Simulation summary

[GGA-PBE] Sn2CSi5 (Cmm2): volume = 20.9 Å³ per atom
[PBE+D3(BJ)] Mg5Ge3H (I4/mcm): formation energy = -0.18 eV per atom
[Stillinger-Weber (force field)] WS2, sheet, +0.5% uniaxial strain along a shortest lattice vector: lowest optical phonon at the zone centre (negative if imaginary) = 276.6 cm⁻¹
[GGA-PBEsol] low cristobalite (silicon(IV) oxide): static dielectric constant = 4.0; vs expt.: static permittivity = 3.81 (cristobalite, ceramic, microwave frequency)
[Tersoff (force field)] hexagonal diamond Si (P63/mmc): elastic constant C44 = 45.39 GPa
[GGA-PBEsol] PbCsBr2I (P4/mmm), ε_[110] = -1.6%, uniaxial: lowest optical phonon at the zone centre (negative if imaginary) = -30.94 cm⁻¹
[GGA-PBE] diindium monoxide (Pn-3m): density of states within about 0.2 eV of the Fermi level = 0.552 states/eV per atom, elastic constant C11 = 56.58 GPa, elastic constant C12 = 35.73 GPa, elastic constant C44 = -10.45 GPa
[DFT-LDA] cubic perovskite CsCaF3 (Pm-3m), +3% biaxial strain in the (001) plane, other dimensions held: electron effective mass = 0.46 electron masses
[PBE+D4] C (Fd-3m), -1% biaxial strain in the (001) plane: hole mass (harmonic mean over directions) = 0.330 m_e, energy relative to the unstrained cell = 4.201 meV/atom, mean in-plane stress, positive in tension = -12.12 GPa; vs expt.: unstrained C (diamond, Fd-3m): hole mass = 0.75 m_e (298 K)
[DFT-LDA] Hg5S4Te (I-4m2): formation energy = -0.23 eV per atom
[r²SCAN+SOC] LaAl (Pm-3m): density of states within about 0.2 eV of the Fermi level = 0.302 states/eV per atom, mean Fermi velocity = 5.315 10⁵ m/s
[GGA-PBE] ScBN2 (C2/m): formation energy = -0.66 eV per atom
[SevenNet-l3i5 (machine-learned potential)] Co2CS (Pmn21), -0.5% biaxial strain in the (010) plane (remark: doubtful: it relaxed to a cell whose proportions differ from the given one's by over 8%): energy relative to the unstrained cell = 0.340 meV/atom, mean in-plane stress, positive in tension = -0.999 GPa
[HSE06@PBE] CdSnO2 (P21/m): calculated smallest direct gap = 1.610 eV
[MACE-MPA-0 (machine-learned potential)] defect chalcopyrite Al2HgSe4, biaxially strained by -3% in the (110) plane: volume = 26.0 Å³ per atom; vs expt.: unstrained Al2HgSe4 (I-4): volume = 24.99 Å³/atom (diffraction)
[r2SCAN meta-GGA] VHfSe4 (Cmmm): magnetic moment = 0.19 μB per atom
[GGA-PBE] V2BiTaO10 (Pm) (remark: doubtful: the gap is so narrow that the bands may be crossed or inverted): calculated smallest direct gap = 0.867 eV
[GGA-PBE] Al3FeCo2Ni2 (I4mm), -0.8% uniaxial strain along [100]: density of states within about 0.2 eV of the Fermi level = 0.502 states/eV per atom, spin polarisation near the Fermi level = -17.91 %, largest spin moment on one atom = 2.770 μB
[GGA-PBEsol] MgZn3O4 (P3m1), -2% uniaxial strain along [0001]: lowest optical phonon at the zone centre (negative if imaginary) = 76.00 cm⁻¹
[SevenNet-0 (machine-learned potential)] PbSiGe2 (P3m1), ε_[0001] = -2.25%, uniaxial: volume = 27.6 Å³ per atom
[GGA-PBE] In3GaSe4, sheet (remark: doubtful): ionization energy = 5.96 eV
[GGA-PBEsol] Bi2YO4Cl (P4/mmm), biaxially strained by +2.25% in the (110) plane: lowest optical phonon at the zone centre (negative if imaginary) = 51.82 cm⁻¹, mean electronic relative permittivity = 5.626, long-wavelength refractive index (mean over directions) = 2.372
[HSE06@PBE] HfGeO4 (Cmmm): calculated smallest direct gap = 3.224 eV
[GW (G0W0@PBE)] delafossite copper aluminum dioxide (R-3m), biaxially strained by +1.6% in the (0001) plane: calculated smallest direct gap = 3.589 eV